Simulation summary

BaSrCuO3 (#44); SevenNet-0+D3(BJ) (machine-learned potential); isotropic shear modulus μ (Hill approximation) 46.17 GPa; Young's modulus (Voigt–Reuss–Hill average) 119.1 GPa
La2GaYO6 (#148); PBE; theoretical electronic band gap 4.38 eV
HfZr2TiSi4 (#6), uniaxial [001] strain of -1%; PBE; average volume per atom 16.8 Å³/atom
Ba2CaOsO6 (#225), +1% isotropic strain within the (111) plane; WC (remark: not the ground state); total magnetic moment per atom 0.16 μB per atom
PbSn4Se5 (#139); PBEsol; density 6.678 g/cc; mean nearest-neighbour distance 2.961 Å; a 4.231 Å; cell parameter along the c axis 29.92 Å; average distance from the Se site to its 6 nearest neighbors 2.992 Å
rock-salt LiCl (#225), uniaxial [001] strain of -1.6%; HSE06@PBE; theoretical electronic band gap 7.91 eV [measured: unstrained LiCl (NaCl structure, Fm-3m): band gap = 9.4 eV]
perovskite-type RbNbO3 (Amm2); PBE; theoretical Eg^dir 3.686 eV
MgO (#136), uniaxial [001] strain of +1%; PBE; average volume per atom 12.8 Å³/atom [measured: unstrained MgO (Fm-3m): volume = 9.34 Å³/atom (diffraction)]